Calculations on Sr3Cu2Sc2O5S2 [I4/mmm, No. 139] with HSE06 hybrid DFT yield a calculated band gap Eg of 3.2 eV. In the lab, Sr3Cu2Sc2O5S2 (I4/mmm) shows an optical gap of 3.1 eV (at an unstated temperature).